{"compound": "tetragonal SiTeY₂", "space_group": "I4₁/amd", "system": "lattice parameters set to Y₂SiSe values", "method": "SCAN+rVV10", "computed band gap [eV]": 0.00}
{"compound": "rock-salt titanium(IV) carbide", "system": "+0.75% uniaxial deformation along [001]", "method": "HSE06", "remark": "without LO-TO splitting", "top optical phonon [cm⁻¹]": 532}
{"compound": "cubic BaO₄Sr₃", "space_group": "Pm3̄m", "method": "SevenNet-0 (machine-learned potential)", "lowest optical phonon at the zone centre (negative if imaginary) [cm⁻¹]": 84.25}
{"compound": "trigonal silver aluminium diselenide (AgAlSe₂)", "space_group": "P3m1", "system": "+1.5% uniaxial deformation along [11̄00]", "method": "HSE06", "computed band gap [eV]": 1.87, "experiment": "unstrained AgAlSe2 (chalcopyrite, I-42d): band gap = 2.55 eV"}
{"compound": "monoclinic cadmium diphosphate (Cd₂P₂O₇)", "space_group": "C2/m", "method": "PBEsol", "remark": "without LO-TO splitting", "top optical phonon [cm⁻¹]": 1060}
{"compound": "tetragonal Al₄AuGaSc", "space_group": "P4/mmm", "method": "HSEsol+SOC", "density of states within about 0.2 eV of the Fermi level [states/eV per atom]": 0.249}
{"compound": "TiVW2N4", "space_group": "Amm2", "method": "HSE06", "density of states within about 0.2 eV of the Fermi level [states/eV per atom]": 0.181}
{"compound": "AuGa", "space_group": "I41/amd", "method": "LDA", "energy of formation [eV per atom]": -0.12}
{"compound": "trigonal AlGa₄P₆Tl", "space_group": "P3m1", "method": "GFN1-xTB (tight binding)", "remark": "without LO-TO splitting", "top optical phonon [cm⁻¹]": 410}
{"compound": "γ-gallium monoselenide", "method": "rev-vdW-DF2", "computed band gap [eV]": 0.63, "experiment": "band gap = 2.1 eV (Photoluminescence)"}
{"compound": "orthorhombic Hf₂Mg₃O₉Zr", "space_group": "Cmmm", "method": "r2SCAN", "volume [Å³ per atom]": 13.7}
{"compound": "tetragonal AgHf₄Pt", "space_group": "P4/mmm", "method": "HSE06", "elastic constant C33 [GPa]": 161.6, "elastic constant C44 [GPa]": 72.66, "Poisson's ratio (Hill average)": 0.301, "longitudinal speed of sound in a polycrystal [km/s]": 3.918, "transverse speed of sound in a polycrystal [km/s]": 2.092, "elastic Debye temperature [K]": 255.7}
{"compound": "tetragonal AlCa₂Ir₂Si", "space_group": "P4mm", "method": "PBEsol", "density of states within about 0.2 eV of the Fermi level [states/eV per atom]": 0.471, "shear modulus (Hill average) [GPa]": 50.01, "Young's modulus (Hill average) [GPa]": 122.3, "elastic constant C11 [GPa]": 189.6, "elastic constant C12 [GPa]": 62.54, "elastic constant C13 [GPa]": 35.92}
{"compound": "orthorhombic CGe₃Pb₂Sn₂", "space_group": "Pmm2", "method": "PBEsol", "density of states within about 0.2 eV of the Fermi level [states/eV per atom]": 0.200}
{"compound": "orthorhombic RuW", "space_group": "Pmma", "system": "lattice parameters set to WPt values", "method": "vdW-DF2", "density of states within about 0.2 eV of the Fermi level [states/eV per atom]": 1.397, "mean Fermi velocity [10⁵ m/s]": 3.197}
{"compound": "trigonal SeTe₃TiZr", "space_group": "P3m1", "method": "LDA", "volume [Å³ per atom]": 25.6}
{"compound": "tetragonal Heusler FeRh₂Sb", "method": "PBEsol", "remark": "without LO-TO splitting", "top optical phonon [cm⁻¹]": 218}
{"compound": "tetragonal CuGa₂Ir₂Ti₂V", "space_group": "P4̄m2", "method": "MACE-MPA-0 (machine-learned potential)", "energy of formation [eV per atom]": -0.57}
{"compound": "trigonal C₂NNbZr₂", "space_group": "P3̄m1", "method": "PET-OMAD-S (machine-learned potential)", "volume [Å³ per atom]": 11.8}
{"compound": "triclinic Br₃ClS₄Zr₂", "space_group": "P1", "method": "HSE06+D3(BJ)", "volume [Å³ per atom]": 24.5}
{"compound": "cubic In₂NiRh", "space_group": "Fm3̄m", "method": "mBEEF", "volume [Å³ per atom]": 15.8}
{"compound": "CsCl-type CuPd", "system": "-1% (111) biaxial strain", "method": "PET-OMAD-S (machine-learned potential)", "volume [Å³ per atom]": 12.8, "experiment": "unstrained CuPd (Pm-3m): volume = 13.34 Å³/atom (diffraction)"}
{"compound": "ZrIrCuAl", "space_group": "F-43m", "method": "PBEsol", "lattice constant a [Å]": 6.258, "density [g/cm³]": 10.14, "mean distance to the nearest neighbour [Å]": 2.710}
{"compound": "trigonal NbPt₃Se₂Te₆", "space_group": "P3m1", "method": "LDA", "density of states within about 0.4 eV of the Fermi level [states/eV per atom]": 0.523}
{"compound": "Ca2CdO3", "space_group": "Immm", "method": "WC", "volume [Å³ per atom]": 14.2}
{"compound": "tetragonal FeMn₄Pd₃", "space_group": "P4/mmm", "method": "r2SCAN", "energy of formation [eV per atom]": -0.30}
{"compound": "tetragonal ruthenium(IV) sulfide (RuS₂)", "space_group": "P4₂/mnm", "method": "MACE-MPA-0 (machine-learned potential)", "lowest optical phonon at the zone centre (negative if imaginary) [cm⁻¹]": 58.85}
{"compound": "orthorhombic Mg₂NiO₃", "space_group": "Immm", "system": "-1% uniaxial deformation along [100]", "method": "HSE06", "lattice constant a [Å]": 2.938, "lattice constant b [Å]": 4.200, "lattice constant c [Å]": 8.884, "density [g/cm³]": 4.706, "mean distance to the nearest neighbour [Å]": 2.083, "shortest distance from Mg to its first shell of neighbours [Å]": 2.076}
{"compound": "triclinic Hf₂S₅Sn₂Te₃", "space_group": "P1", "method": "HSE12s", "computed band gap [eV]": 0.17}
{"compound": "monoclinic Ga₃GeMg₆Si₂", "space_group": "C2", "system": "-1.6% (001) biaxial strain", "method": "HSE06", "volume [Å³ per atom]": 19.1}
{"compound": "LiO", "space_group": "P42/mnm", "system": "at 12 GPa", "method": "MACE-MPA-0 (machine-learned potential)", "volume [Å³ per atom]": 8.4, "experiment": "LiO (P63/mmc) at ambient pressure: volume = 8.47 Å³/atom (diffraction)"}
{"compound": "cubic AlO₆Pb₂Ta", "space_group": "Fm3̄m", "system": "P = 4.5 GPa", "method": "GAM", "computed band gap [eV]": 2.94}